* orthorhombic CsPbBr3 (space group Pnma): DFT-LDA volume per atom 34 Å³/atom [experimental value: volume 39.66 Å³/atom (293 K, diffraction)]
* cubic hafnium oxide (space group Fm-3m, cubic): r²SCAN+rVV10 volume per atom 11 Å³/atom [experimental value: volume 11.15 Å³/atom (diffraction)]
* Al12P6BiSb4As (space group Cm): MACE-MPA-0 (machine-learned potential) volume per atom 24 Å³/atom
* trigonal Se (space group P3221): PET-MAD-S 1.6+D3(BJ) (machine-learned potential) (remark: doubtful: it relaxed to a cell whose proportions differ from the given one's by over 8%) volume per atom 28 Å³/atom [experimental value: volume 27.10 Å³/atom (diffraction)]
* calcium cyanamide (space group R-3m, rhombohedral): GGA-PBEsol volume per atom 14 Å³/atom [experimental value: volume 14.54 Å³/atom (diffraction)]
* Ti3Al5 (space group Pmmm, orthorhombic), +1% biaxial strain in the (010) plane: EAM (force field) volume per atom 17 Å³/atom
* SnGeSe2 (space group R-3m), +1.5% uniaxial strain along [1-100]: GGA-PBE volume per atom 25 Å³/atom
* strontium digallide (space group P6/mmm, hexagonal): rev-vdW-DF2 volume per atom 26 Å³/atom
* L10 FeNi: GGA-PBEsol volume per atom 11 Å³/atom [experimental value: volume 11.49 Å³/atom (diffraction)]
* SrAl2TiO6 (space group R32, rhombohedral): rigid-ion Morse (force field) volume per atom 11 Å³/atom
* lanthanum aluminate (space group I4/mcm, tetragonal), +1% uniaxial strain along [001]: GGA-PBE volume per atom 11 Å³/atom [experimental value: unstrained LaAlO3 (Pm-3m): volume 11.11 Å³/atom (diffraction)]
* Ba2TiTaO6 (space group P4/mmm, tetragonal), -2.4% biaxial strain in the (100) plane: GGA-PBEsol volume per atom 13 Å³/atom
* NaPb3 (space group P4/mmm, tetragonal), -0.75% biaxial strain in the (110) plane: GGA-PBEsol volume per atom 28 Å³/atom [experimental value: unstrained NaPb3 (Pm-3m): volume 29.13 Å³/atom (diffraction)]
* InAlPSb (space group R3m), +2.4% biaxial strain in the (0001) plane: GGA-PBEsol volume per atom 28 Å³/atom
* silica (space group C2/c, monoclinic), -2.25% uniaxial strain along [100]: non-SCC DFTB (tight binding) volume per atom 14 Å³/atom [experimental value: unstrained SiO2 (P3121): volume 12.58 Å³/atom (diffraction)]
* BaSnNb2O6 (space group P4/mmm, tetragonal): GGA-PBEsol volume per atom 13 Å³/atom
* lanthanum copper oxyselenide (space group P4/nmm, tetragonal), +2% biaxial strain in the (110) plane: MACE-MPA-0 (machine-learned potential) volume per atom 19 Å³/atom [experimental value: unstrained LaCuOSe (P4/nmm): volume 18.19 Å³/atom (diffraction)]
* CdZnSSe (space group Pmm2, orthorhombic): GGA-PBEsol volume per atom 23 Å³/atom
* mercury chromium sulfide (space group Fd-3m, cubic): PET-OMat-S (machine-learned potential) volume per atom 20 Å³/atom
* Ga2NSb (space group P3m1, trigonal): optB88-vdW volume per atom 20 Å³/atom
* Li2VNbO6 (space group Fm-3m): revTPSS volume per atom 11 Å³/atom
* YW6P4Cl4 (space group P-1, triclinic), -1.6% uniaxial strain along [010]: GGA-PBE volume per atom 19 Å³/atom
* Ba3Co2Si4O14 (space group C2, monoclinic): PBE+U volume per atom 14 Å³/atom
* cubic perovskite cesium magnesium fluoride: LAK volume per atom 15 Å³/atom
* ordered Si1.5Ge1.5N4 (space group C2, monoclinic): MACE-MPA-0 (machine-learned potential) volume per atom 11 Å³/atom
* InI (space group Pm-3m): r²SCAN volume per atom 37 Å³/atom [experimental value: InI (Cmcm): volume 37.20 Å³/atom (diffraction)]
* sodium lanthanum oxide (space group R-3m, rhombohedral): MACE-MPA-0 (machine-learned potential) volume per atom 17 Å³/atom
* Co2PdNi2 (space group R-3m, rhombohedral), at 20 GPa: r²SCAN volume per atom 11 Å³/atom
* Sr2NiCoO6 (space group P4/mmm, tetragonal), -3.6% biaxial strain in the (100) plane: PET-OMat-S (machine-learned potential) volume per atom 11 Å³/atom
* La3Si2 (space group P4/mbm, tetragonal), at 4 GPa: SevenNet-l3i5 (machine-learned potential) volume per atom 26 Å³/atom
* Cd2SeTe (space group P-6m2), at 4.5 GPa: GGA-PBEsol volume per atom 23 Å³/atom
* Hg6Si2O7 (space group C2/m, monoclinic), -0.5% uniaxial strain along [010]: CHGNet 0.3.0 (machine-learned potential) volume per atom 19 Å³/atom [experimental value: unstrained Hg6Si2O7 (C2/m): volume 16.74 Å³/atom (diffraction)]